First-principles data

With PBEsol, we obtain for the (001) surface of Co (Fm-3m) (10.4 Å film) a ⟨d_NN⟩ of 2.418 Å, an extent of the slab's atomic coordinates along the surface normal of 8.572 Å and a minimum interatomic distance of 2.406 Å.
With HSE06@PBE, we obtain for neutral Se(i) in Bi2O2Se (No. 139) (calculated in a cell of 25 atoms) a computed widest band gap in the vicinity of the Fermi level of 1.203 eV and a computed electronic gap between occupied and empty levels of 1.203 eV.
Calculations on neutral Ge(Li) in ordered LiAg2Sn0.5Ge0.5 (No. 166) (pure-element reservoirs, 32-atom supercell) with PET-OMAD-S (machine-learned potential) yield a ΔE_f of 1.71 eV.
With PBE, we obtain for the (100) surface of Ga2AlNAs2 (Imm2) (3.7 Å film) an electron affinity (EA) of 4.30 eV.
Calculations on In substituting for Ge (site 1 of 2) in HfGe2SiO8 (Pmmm) (1 in 6) with MACE-MPA-0 (machine-learned potential) yield a ΔE_sub of 1.44 eV.
With EAM (force field), we obtain for the (100) surface of PdNi5 (C2/m) (18.6 Å film) a surface formation energy of 1.72 J/m².
Calculations on a (1 1 0)-oriented PdZnAl surface (No. 216) (4.1 Å thick) with PBE yield a vacuum work function of 4.30 eV.
When BaSe (cubic, Fm-3m) is measured, the electron affinity is 0.95 eV (298 K). With WC, we obtain for a (0 0 1)-oriented rock-salt BaSe surface (No. 225) (13.1 Å thick) an electron affinity (EA) of 2.42 eV.
With HSE06@PBE, we obtain for GaAl5PAs5 (No. 6) a computed widest band gap in the vicinity of the Fermi level of 1.997 eV and a computed electronic gap between occupied and empty levels of 1.997 eV.
With PBE, we obtain for neutral V(O) (site 1 of 4) in ordered Sn0.75Ge0.25O2 (No. 10) (calculated in a cell of 24 atoms) a computed widest band gap in the vicinity of the Fermi level of 0.276 eV and a computed electronic gap between occupied and empty levels of 0.276 eV.
With SCAN, we obtain for La(Ba) in BaPt5 (No. 191) (-1.5% equibiaxial strain parallel to (0001), La doping level 25%) an average DOS within approximately ±0.4 eV of the Fermi level of 0.582 states/eV per atom.
In the lab, bulk LaOBiS2 (tetragonal layered, CeOBiS2 type, P4/nmm) shows a band gap of 1.0 eV (powder, diffuse reflectance). Calculations on a sheet of LaOBiS2 (P4/nmm) (2 layers) with r²SCAN+D3(BJ) yield a computed energy band gap of 0.85 eV.